DFT results

## kieserite-type MgH2SeO5 (C2/c)
DFT-PBEsol results
theoretical band gap: 3.68 eV

## rhombohedral MgCaF2I2 (R-3m), cell parameters taken from CaCdF2I2
HSE06@PBE results
theoretical band gap: 4.28 eV

## Mg2Hg3Te5 (Imm2), +0.75% shear strain between [100] and [010]
DFT-PBEsol results
theoretical band gap: 0.33 eV

## rhombohedral ZrSiO4 (zirconium(IV) silicate) (R-3m)
DFT-PBEsol results
theoretical band gap: 1.49 eV
experiment: ZrSiO4 (amorphous): band gap = 6.0 eV

## GeSnO2 (P4mm)
HSE06@PBE results
theoretical band gap: 1.40 eV

## hexagonal Ba6LiNaN2 (P-6m2), +3% equibiaxial strain in (0001)
DFT-PBEsol results
theoretical band gap: 0.00 eV

## monoclinic AlGaIn2O6 (Cm), +3% equibiaxial strain in (001)
DFT-HSE06 results
theoretical band gap: 2.88 eV

## hexagonal ordered W0.75Mo0.25S2 (P-6m2), +1.2% uniaxial strain parallel to [0001]
B3LYP results
theoretical band gap: 1.90 eV
experiment: W0.75Mo0.25S2 (alloy, P63/mmc): band gap = 2.27 eV (1 layer, 300 K, scanning tunnelling spectroscopy)

## orthorhombic WNb (Cmme)
WC results
theoretical band gap: 0.00 eV

## monoclinic PtCoTi2Zr2 (C2/m), +2% equibiaxial strain in (100)
DFT-PBE results
theoretical band gap: 0.00 eV

## ScGaInAlO6 (Cm), -0.8% uniaxial strain along [010]
DFT-PBE results
theoretical band gap: 3.07 eV

## monoclinic HfGeSiO6 (P2)
SCAN results
theoretical band gap: 4.80 eV

## CuAu-ordered GaAlN2 (P-4m2)
DFT (LDA) results
theoretical band gap: 2.89 eV

## orthorhombic ordered SnS0.5Se0.5 (Pmc2_1)
rev-vdW-DF2 results
theoretical band gap: 0.60 eV

## CsBa2AsBr2 (P-6m2)
DFT-r2SCAN results
theoretical band gap: 1.36 eV

## Li2Ag3 (I4/mmm)
DFT-PBE results
theoretical band gap: 0.00 eV

## tetragonal FeRbBr4 (P4/mmm)
DFT-r2SCAN results
theoretical band gap: 0.88 eV

## hexagonal yttrium monoaluminate (P6_3/mmc), +1.5% equibiaxial strain in (11-20)
vdW-DF-C09 results
theoretical band gap: 3.48 eV

## CdBi2SnS6, sheet
DFT-PBEsol results
theoretical band gap: 0.92 eV

## orthorhombic Al2ZnS2Se2 (Cmm2)
HSEsol results
theoretical band gap: 3.00 eV

## trigonal ordered Na0.75Li0.25S (P-3m1), -1.2% equibiaxial strain in (0001)
DFT (LDA) results
theoretical band gap: 1.10 eV

## CePtIn (P-62m), +1% biaxial strain in the (0001) plane
DFT (LDA) results
theoretical band gap: 0.00 eV
experiment: unstrained CePtIn (P-62m): band gap = 0 eV (a metal, no gap)

## In4GaN5 (R-3m)
LAK results
theoretical band gap: 1.07 eV
experiment: Ga0.2In0.8N (alloy, P63mc): band gap = 0.98 eV (film, 10 K, photoluminescence)

## α-rhombohedral elemental boron, +0.75% uniaxial strain parallel to [1-100]
DFT-r2SCAN results
theoretical band gap: 1.59 eV
experiment: unstrained B (β-rhombohedral, R-3m): band gap = 1.5 eV (approximate)

## GeSi11 (Cm), +3.6% biaxial strain in the (001) plane
HSE06@PBE results
theoretical band gap: 0.66 eV

## VW2CN2 (P3m1)
rSCAN results
theoretical band gap: 0.00 eV

## tetragonal Ag3W (I4/mmm)
revTPSS results
theoretical band gap: 0.00 eV

## monoclinic In3Cu4ScO8 (C2/m)
DFT-PBEsol results
theoretical band gap: 0.59 eV

## trigonal ZnPb3Se4 (P3m1)
DFT-HSE06 results
theoretical band gap: 1.19 eV

## Ruddlesden-Popper dibarium stannate (I4/mmm)
BLYP results
theoretical band gap: 1.88 eV

## orthorhombic NiCoSi2 (Pmn2_1), -1% equibiaxial strain in (100)
DFT-PBEsol results
theoretical band gap: 0.00 eV

## HfCo3B2 (P6/mmm)
DFT-PBE results
theoretical band gap: 0.00 eV